Calculated properties

(001)-oriented triclinic Y17Bi6SbO36 surface (P1); r²SCAN (remark: may be polar); specific surface energy: 1.1 J m-2
monoclinic NiPdSi2 (P21/m), S_i; r²SCAN; ΔV_rel(S_i): 23.4 Å^3; difference in total cell magnetic moment (with minus without one interstitial S atom): 0.00 Bohr magnetons
cubic Th3CoCd3 (Fd-3m); r²SCAN; bulk elastic modulus: 77 GPa
monoclinic NbSi31 (Cm); r²SCAN; volume per atom: 20 Å³ per atom
(101)-oriented orthorhombic TaFeGe surface (Pnma); r²SCAN (remark: on (101), next to Ta); kinetic barrier to dissociation of surface-bound H2 with the r2SCAN meta-GGA: 0.41 eV; H2 dissociation TS energy (r2SCAN): -0.09 eV
(10-13)-oriented trigonal Ni2V4O9 surface (P-3c1); r²SCAN+rVV10; vacuum work function: 4.7 eV
Ho2AuIn3 (P3m1); r²SCAN (remark: 4f moments left out); total magnetic moment per atom: 0.0 μB per atom
NbW4 (C2/m), (40-1) surface; the study of adsorption in HSE06+D4 (starting from r²SCAN's structures); CO adsorption energy (HSE06+D4): -2.83 eV
LaZnGa3 (I4mm), (100) surface; r²SCAN; specific surface energy: 0.9 J m-2
cubic Ca3Al2Si3O12 (Ia-3d); an estimate of Ce³⁺'s light (PBEsol ΔSCF and a learned potential's force constants); estimated ΔE_Stokes(Ce³⁺): 0.20 eV; estimated FWHM of each of the two Ce³⁺ emission bands at 300 K: 191 meV
orthorhombic CaZrO3 (Pnma); r²SCAN; volume per atom: 13 Å³ per atom; vs experiment: volume = 12.87 Å³/atom (diffraction)
hexagonal LaNiP (P63/mmc); r²SCAN; enthalpy of formation: -1.3 eV per atom
hexagonal ZnTe (P6422); a fit to the RPA's screening (on r²SCAN's bands); range-separation parameter of the model dielectric function: 1.21 Å⁻¹
tetragonal Co8Ni (I4/mmm); r²SCAN; total magnetic moment per atom: 1.7 μB per atom
(101)-oriented tetragonal ScPtAl5 surface (P4/mmm); r²SCAN; vacuum work function: 3.8 eV
(10-10)-oriented AlTi4N3 MAX phase surface; r²SCAN; meta-GGA (r2SCAN) adsorption energy for *O: -2.745 eV
brownmillerite-type Sr2In2O5; HSE06 (on a learned potential's structures, which DFT didn't relax again where its forces were small, with any size correction from that potential's own relaxations, and in HSE06's lattice) (remark: here with no correction for the supercell's size); HSE06 diffusion barrier for interstitial copper along the most favourable path: 0.376 eV
ZrB12 (Fm-3m); r²SCAN+rVV10; ρ_calc: 3.64 g/cm³; decomposition energy ΔE_d (compound minus competing phases): 16 meV atom⁻¹; cohesive energy (E_coh): 6.51 eV per atom; DOS(E_F): 0.10 per eV per atom; vs experiment: density = 3.63 g/cm³ (D2f (UB12 type), X-ray density)
monoclinic CuCdGaS3 (Cm), Ca_Ga; r²SCAN, against HSE06's band edges; energy of the defect's acceptor level (E_VBM = 0): 0.16 eV; distance of the deepest charge transition level from the closer band edge: 0.16 eV; defect luminescence band maximum: 1.12 eV; classical capture barrier height in the configuration coordinate diagram: 2.23 eV
triclinic Ag8Zn3CoSc4F28 (P-1); r²SCAN; calculated band gap E_g: 1.1 eV
hexagonal LaAu4Zn6 (P-6m2); r²SCAN; volume per atom: 18 Å³ per atom
cubic MgAl2S4 (Fd-3m); r²SCAN; elastic shear modulus: 40 GPa; tensile modulus: 103 GPa
orthorhombic Mo3Rh4 (Cmcm); r²SCAN; total magnetic moment per atom: 0.0 μB per atom
cubic Dy3Au3P4 (I-43d); HSE (remark: 4f levels left out); calculated direct gap E_g^dir: 1.62 eV
trigonal As2Se (P-3m1); r²SCAN+D4; total magnetic moment per atom: 0.0 μB per atom
monoclinic PbZrO4 (P2/c); HSE; calculated direct gap E_g^dir: 3.52 eV
hexagonal BaSn3O4 (P-62c), V_Sn[0]; r²SCAN; change in total cell magnetization due to one vacancy: 0.00 Bohr magnetons
Rh2As (Fm-3m); r²SCAN; total magnetic moment per atom: 0.0 μB per atom
hexagonal U2Pt3Al (P63/mmc); r²SCAN; elastic shear modulus: 78 GPa; tensile modulus: 200 GPa
orthorhombic PdGa6 (Cmcm); r²SCAN; bulk elastic modulus: 76 GPa
PrThCo4 (Pmmm); r²SCAN (remark: 4f moments left out); total magnetic moment per atom: 0.0 μB per atom
ScSbTe3 (Pnma); the study of doping limits (r²SCAN+rVV10, against HSE06's band edges); n-type doping limit below the CBM: 0.24 eV; p-type dopability limit above the valence band edge: -0.21 eV; lower of the n-type and p-type doping limits: -0.21 eV